[LDA] CdZnSe2 in P3m1: lowest optical phonon frequency at Γ (imaginary shown as negative) = 41.38 cm⁻¹
[B3LYP] dilithium sulfate in Fddd: theoretical energy gap = 8.49 eV
[TPSS] SnMgO2 in P21/m, -1.5% biaxial strain parallel to (001) (remark: doubtful): hole eff. mass (directional harmonic avg.) = 1.253 m0
[r2SCAN] TiHf2NbO8 in P2, +0.75% uniaxial strain along [010] (remark: doubtful: the average over energy may be far from the value at the Fermi level itself, and can even change the other way): average DOS within approximately ±0.4 eV of the Fermi level = 0.225 states/eV per atom, spin polarization near the Fermi level = 81.44 %
[PBE] Cs2MoNaF6 in Fm-3m: highest spin moment of any atom = 1.706 μ_B
[PBEsol] HfWO5 in Pm, -3% biaxial strain parallel to (100) (remark: doubtful): E(ε) − E(0) = 18.71 meV/atom
[RPBE] InGaSb2 in Pmmn, at 6 GPa: theoretical energy gap = 0.00 eV [experiment: Ga0.5In0.5Sb (alloy, F-43m) at ambient pressure: band gap = 0.34 eV]
[PBE] Hf2Ti3B2C3 in Cm: formation enthalpy = -0.65 eV atom⁻¹
[PBE] CaHfMoO6 in F-43m: average electron effective mass = 0.45 m0
[r2SCAN] lithium cobalt dioxide in P4/mmm: net magnetic moment μ = 0.78 μB/atom
[GW (G₀W₀@LDA)] NaCl-type caesium chloride: theoretical energy gap = 7.48 eV [experiment: CsCl (Pm-3m): band gap = 8.4 eV (approximate, exciton absorption not clearly separated, optical absorption)]
[Stillinger-Weber (force field)] zinc blende cadmium(II) selenide: isotropic shear modulus μ (Hill approximation) = 31.25 GPa, polycrystalline Young's modulus (Hill) = 78.48 GPa, second-order elastic constant C11 = 87.51 GPa, second-order elastic constant C12 = 36.53 GPa, second-order elastic constant C44 = 35.82 GPa [experiment: CdSe (F-43m): Young's modulus = 53 GPa (film, on GaSb (211)B substrate, nanoindentation); CdSe (P63mc): shear modulus = 15.3 GPa]
[r2SCAN] Sn5C3 in P-43m: average DOS within approximately ±0.2 eV of the Fermi level = 0.172 states/eV per atom
[HSE06@PBE] Al2PAs in P3m1, -2.4% [0001] uniaxial strain: theoretical smallest valence-to-conduction band gap at the same k-point = 2.525 eV
[revTPSS] SrCeNiO4 in I4mm (remark: doubtful): average DOS within approximately ±0.2 eV of the Fermi level = 0.544 states/eV per atom, spin polarization near the Fermi level = 63.53 %
[PET-OMat-S+D3(BJ) (machine-learned potential)] Y2Sc2InN5 in R3m, +1% biaxial strain in the (0001) plane: E(ε) − E(0) = 3.155 meV/atom, mean in-plane stress (negative in compression) = 3.880 GPa
[PBEsol] Pt2ZnAg in P4/mmm: lowest optical phonon frequency at Γ (imaginary shown as negative) = 95.64 cm⁻¹
[PET-OMat-S (machine-learned potential)] Cu6ZnBi in Pmm2 (remark: doubtful: it relaxed to a cell whose proportions differ from the given one's by over 8%): lowest optical phonon frequency at Γ (imaginary shown as negative) = 65.17 cm⁻¹
[PBEsol] L12 MgAg3 in Pm-3m, +1.5% biaxial (001) strain at constant perpendicular cell length: theoretical energy gap = 0.00 eV
[PBEsol] Na3Bi in Fm-3m: formation enthalpy = -0.38 eV atom⁻¹ [experiment: Na3Bi (P63/mmc): formation enthalpy = -180 kJ/mol, or -0.46 eV/atom (powder, experimental enthalpy quoted from thermochemical tables)]
[LDA] In4Se3S in P3m1 (remark: without LO-TO splitting): highest optical phonon frequency at Γ = 269 cm⁻¹
[PET-MAD-S 1.6 (machine-learned potential)] In2AlPAs2 in I-4m2 (remark: without LO-TO splitting): highest optical phonon frequency at Γ = 361 cm⁻¹
[r2SCAN] Al2SeS in Pmn21 (remark: doubtful): average electron effective mass = 1.21 m0
[WC] stishovite (silicon(IV) oxide) in P42/mnm, -3.6% [110] uniaxial strain: theoretical smallest valence-to-conduction band gap at the same k-point = 5.567 eV [experiment: unstrained SiO2 (P42/mnm): optical gap = 8.75 eV (single crystal, 290 K, optical absorption threshold)]
[WC] B1 yttrium monosulphide: average DOS within approximately ±0.2 eV of the Fermi level = 0.457 states/eV per atom, mean Fermi velocity ⟨vF⟩ = 8.691 10⁵ m/s
[SevenNet-l3i5 (machine-learned potential)] BaCaZr2O6 in P4/mmm: average volume per atom = 14.9 A^3/atom
[PBEsol] PtPdGeSi in Pm: average DOS within approximately ±0.2 eV of the Fermi level = 0.281 states/eV per atom
[PBEsol] PbSi5N8 in R-3m, +4.5% biaxial strain parallel to (0001): E(ε) − E(0) = 66.85 meV/atom, mean in-plane stress (negative in compression) = 23.37 GPa
[PBE+D3(BJ)] CuBr-IV in P4/nmm: lowest optical phonon frequency at Γ (imaginary shown as negative) = 60.28 cm⁻¹
[PBEsol] Pt10GaAlP2 in Pmmm, uniaxially strained by +3% along [100], zero transverse strain: average nearest-neighbor distance = 2.535 Å, smallest first-neighbour distance of phosphorus = 2.420 Å, first-shell P bond distance (max.) = 2.480 Å
[AM05] Ga2AlSb3 in I-4m2: average volume per atom = 29.0 A^3/atom
[PBEsol] cubic perovskite lanthanum aluminium oxide: average electron effective mass = 0.54 m0